Calculated properties

mBEEF gives Pb₃Zr₂SnO₉ (space group No. 156) (keeping the Pb₃Zr₂TiO₉ lattice) a calculated band gap of 3.6 eV.

vdW-DF3-opt1 gives MgZnIn₂F₆ (space group No. 225) a conduction-band effective mass of 0.43 m₀.

DFT (PBEsol) gives calcium metatantalate (space group No. 12) (remark: doubtful) a m_h* (harmonic average over directions) of 1.340 m₀.

r2SCAN meta-GGA gives Sc2HfCu2 (space group P-3m1) a ρ_calc of 6.829 g/cm3, a mean nearest-neighbor separation of 2.702 Å, a lattice parameter along the a axis of 4.448 Å, a cell length c of 5.611 Å and a mean distance d_avg of the 11 nearest atoms from the Cu site of 2.830 Å.

r2SCAN+rVV10 gives SiHF3 (space group Cmc21) (at 1.5 GPa) a calculated E_g (direct) of 8.984 eV.

WC gives ZnBr₃ (space group No. 5) an atomic volume of 33 Å3/atom.

DFT (PBEsol) predicts that BaZn₂O₃ (space group No. 71) has a calculated band gap of 1.5 eV.

DFT (PBEsol) gives ScNaSSe (space group No. 160) a static dielectric constant ε_0 of 14.

DFT (PBEsol) gives ZrTiAl6 (space group P4/mmm) a G_H of 72.84 GPa, a VRH Young's modulus of 179.1 GPa, a C11 of 192.4 GPa, a C12 of 70.99 GPa, a C13 of 68.73 GPa and a C33 of 191.7 GPa.

PET-OMat-S (machine-learned potential) predicts that MgScCu (space group No. 107) has an atomic volume of 19 Å3/atom.

r2SCAN meta-GGA gives scheelite-type barium tungstate (under +3.6% shear between [110] and [001]) (remark: without LO-TO splitting) a top zone-centre optical mode of 938 cm^-1. As measured, unstrained BaWO4 (scheelite, tetragonal, I41/a) has a highest zone-centre phonon of 924 cm⁻¹ (powder, Raman).

DFT (PBEsol) gives Sc₃InAl₂N₆ (space group No. 47) a conduction-band effective mass of 0.25 m₀.

DFT (PBEsol) gives PtZn2Al (space group Pmmn) a compression modulus of 145 GPa.

r2SCAN meta-GGA predicts that HfCo₃Al₂ (space group No. 123) has a frequency of the lowest Γ-point optical mode (negative values denote imaginary frequencies) of 107.6 cm^-1.

r2SCAN meta-GGA gives RbCdLaF₆ (space group No. 149) a ρ_calc of 3.940 g/cm3, a mean nearest-neighbor separation of 2.323 Å, a lattice parameter along the a axis of 6.244 Å and a mean distance d_avg of the 6 nearest atoms from the La site of 2.337 Å.

AM05 gives magnesium titanate (space group No. 12) a m_h* (harmonic average over directions) of 2.523 m₀.